First-principles data

PBEsol gives Rb2AuCuSe2 in C2/m (-1% uniaxial strain along [100]) an average volume per atom of 33 Å³/atom.

r2SCAN gives CGa₄O₄ in No. 82 (uniaxially strained by +1.5% along [110]) an average volume per atom of 13 Å³/atom.

optB88-vdW predicts that CsCl-type InRh has an average volume per atom of 17 Å³/atom. In the lab, it shows a volume of 16.32 Å³/atom (diffraction).

r2SCAN predicts that CuGa2PSe2 in I-4m2 has an average volume per atom of 21 Å³/atom.

GAM gives Hg₂MgTe₃ in No. 156 an average volume per atom of 38 Å³/atom.

rev-vdW-DF2 predicts that BaCO3 in R3m (+0.5% biaxial strain in the (0001) plane) has an average volume per atom of 15 Å³/atom. Measurements on unstrained BaCO3 (Pnma) find a volume of 15.22 Å³/atom (diffraction).

LDA predicts that skippenite (Bi2Se2Te) in R-3m (+0.75% biaxial strain in the (0001) plane) has an average volume per atom of 29 Å³/atom. In experiments on unstrained Bi2Se2Te (R-3m), the volume is 29.43 Å³/atom (diffraction).

GFN1-xTB (tight binding) gives CGeSi in No. 156 (uniaxially strained by -3% along [0001]) an average volume per atom of 15 Å³/atom.

OFR2 predicts that C₆Ta₂TiV₃ in No. 99 has an average volume per atom of 10 Å³/atom.

LDA predicts that CdPbSn₂Te₄ in No. 12 has an average volume per atom of 30 Å³/atom.

r2SCAN+rVV10 predicts that LaO₆Y₃ in No. 8 has an average volume per atom of 14 Å³/atom.

PBEsol predicts that Mo₂Si₃Ti in No. 38 has an average volume per atom of 14 Å³/atom.